| Compound | Symmetry | Functional | Remark | Cell volume per atom [Å³ per atom] | experimental value |
|---|---|---|---|---|---|
| FeGeO6H6 | #1 | rVV10 | - | 7.8 | - |
| Ni2SiO4 spinel | - | HSE06+D3 | D3 may have made this false | 9.2 | volume 9.30 Å³/atom (293 K, diffraction) |